DFT results

* ZrTiPd2Sn2 [P-4m2]: r2SCANh calculated Eg 1.0 eV
* Cd2ZnS3 [No. 44], neutral Zn monovacancy (VZn), periodic cell with 30 atoms: DFT (PBE) (remark: doubtful: the moment doesn't fit the electron count, so bands are partly filled on this k-mesh) net spin magnetization integrated over the cell 1.054 μB, largest local magnetic moment (spin contribution) 0.129 μB
* ordered BiOBr0.5Cl0.5 [No. 74]: r2SCAN+D3(BJ) ΔEf -1.4 eV/atom
* Li3Al2GaS6 [No. 5]: PBEsol+D3 hole effective mass (harmonic mean over directions) 0.434 m_0
* ordered W0.5Mo0.5SSe [No. 156]: hybrid DFT (HSE06) calculated widest gap in the density of states around EF 1.071 eV, calculated E_LUMO − E_HOMO 1.071 eV [lab value: W0.5Mo0.5SSe (alloy, P63/mmc): optical gap = 1.74 eV (nanostructure, UV-Vis absorbance)]
* InBi [No. 129], (0 0 1) facet, t_film = 4.9 Å: PW91 (remark: doubtful) D(E) averaged from about 0.2 eV below to about 0.2 eV above EF 0.317 states/eV per atom
* ordered Ta0.5Nb0.5P2 [No. 8], (0 1 0) facet, t_film = 8.1 Å: DFT (PBEsol) surface energy γ 2.1 J/m2
* ordered Ta0.5Nb0.5C [No. 187]: DFT (r2SCAN) atomic volume 13 A^3/atom